Simulation summary

crystal & symmetry & method & remark & E$_{form}$ [eV per atom] & measured \\
\hline
CCsFO$_3$Pb & No. 187 & SevenNet-0+D3(BJ) (machine-learned potential) & - & -1.88 & - \\
C$_9$H$_{11}$NO$_3$ & No. 1 & r2SCAN+D3(BJ) & - & -0.33 & - \\
AgInSn$_5$ & No. 123 & hybrid DFT (HSE06) & - & 0.16 & - \\
CoCs$_2$F$_6$Li & No. 164 & MS-B86bl & - & -2.40 & - \\
Ag2HgGeSe2Te2 & Ama2 & PET-OMAD-S (machine-learned potential) & - & -0.03 & - \\
Co$_3$Ir$_3$W$_2$ & No. 187 & DFT (r2SCAN) & - & -0.17 & - \\
Co$_3$Ge$_2$SiTi$_3$ & No. 189 & SCAN & doubtful: it includes the strain energy of another functional's geometry & -0.69 & - \\
AlSe2 & P-3m1 & OFR2 & doubtful: it includes the strain energy of another functional's geometry & -0.58 & - \\
Hg$_3$Pb$_4$S$_6$Se & No. 160 & SCAN & doubtful: it includes the strain energy of another functional's geometry & -0.29 & - \\
LaMoAl4 & Pmma & DFT (r2SCAN) & - & -0.27 & - \\
NbSeTa & No. 74 & r2SCAN+D3(BJ) & - & -0.58 & - \\
C7H4Br2Se & P21/m & r2SCAN+D3(BJ) & - & 0.12 & - \\
ordered NaAl$_{0.5}$Ga$_{0.5}$S$_{0.5}$Se$_{1.5}$ & No. 1 & AM05 & doubtful: it includes the strain energy of another functional's geometry & -0.99 & - \\
Cr$_2$MoTe$_6$ & No. 12 & rVV10 & doubtful & -0.08 & - \\
ordered Mg$_{0.125}$Cd$_{0.875}$Te & No. 121 & DFT (r2SCAN) & - & -0.63 & - \\
CoCu$_4$S$_7$Sn$_2$ & No. 5 & DFT (r2SCAN) & not the ground state & -0.47 & - \\
AgTi & No. 166 & DFT-PBEsol & - & 0.12 & AgTi (P4/nmm): formation enthalpy -3.199 kJ/mol, or -0.01658 eV/atom (powder, direct synthesis calorimetry) \\
Hg2SnSTeSe & Cmcm & DFT (r2SCAN) & - & -0.18 & - \\
S$_2$Se$_4$TaTi$_2$ & No. 8 & r2SCAN+D3(BJ) & - & -1.29 & - \\
CaO$_3$Pd & No. 186 & DFT (r2SCAN) & - & -1.51 & - \\
YLu2Ag3 & P4/mmm & DFT-PBEsol & - & -0.33 & - \\
NVZr$_3$ & No. 12 & PET-OMAD-S (machine-learned potential) & - & -0.66 & - \\
ordered ZrPtSe$_{3.5}$Te$_{0.5}$ & No. 156 & HSE06+D3(BJ) & doubtful: it includes the strain energy of another functional's geometry & -0.98 & - \\
Ge$_4$IrPd$_3$ & No. 6 & SevenNet-l3i5 (machine-learned potential) & - & -0.43 & - \\